LiMgPdSn in P-42m | PET-OMat-S (machine-learned potential) | volume per atom 17.5 Å³/atom; vs observed: LiMgPdSn (F-43m): volume 16.54 Å³/atom (diffraction)
Pt3 Se10 Sn1 Zr1 in P3m1, No. 156, under biaxial strain of -0.8% in the (0001) plane | HSE06+D3(BJ) | volume per atom 21.0 Å³/atom
Co1 Cr1 F6 Rb1 in P312, No. 149 | r2SCAN | volume per atom 16.3 Å³/atom
CuCNS in P63mc | HSE06 | volume per atom 17.9 Å³/atom; vs observed: CuCNS (Pbca): volume 16.53 Å³/atom (diffraction)
In4 N2 P1 Sb1 in R3m, No. 160 | r2SCAN+rVV10 | volume per atom 21.7 Å³/atom
Al4 Co2 Ni1 in R-3m, No. 166 | PBEsol | volume per atom 12.7 Å³/atom
Mo3 Ti5 in P4/mmm, No. 123, -2.25% [001] uniaxial strain | HSE06 | volume per atom 16.2 Å³/atom
PbO in Pnma | r2SCAN+rVV10 | volume per atom 18.7 Å³/atom; vs observed: PbO (P4/nmm): volume 19.88 Å³/atom (300 K, diffraction)
Cd1 K2 O4 Ti1 in I-4, No. 82 | r2SCAN+D3(BJ) | volume per atom 16.9 Å³/atom
Ag1 Ba1 Ga1 Mg1 in R3m, No. 160, +1.2% [0001] uniaxial strain | r2SCAN | volume per atom 28.6 Å³/atom
Al2 Ga2 N1 P3 in P3m1, No. 156 | WC | volume per atom 18.0 Å³/atom
C10H4As2S2 in P21/c, No. 14 | rVV10 | volume per atom 14.8 Å³/atom
S2 Se1 Sn5 Te2 in R-3m, No. 166 | r2SCAN | volume per atom 28.0 Å³/atom
Cd1 Hg1 Se1 Te1 in P-4m2, No. 115 | Stillinger-Weber (force field) | volume per atom 30.8 Å³/atom
InGa6N4As3 in R3m, +0.5% biaxial strain in the (0001) plane | r2SCAN | volume per atom 16.6 Å³/atom
As1 Ca2 Cs2 P1 in P4mm, No. 99 | LDA | volume per atom 33.1 Å³/atom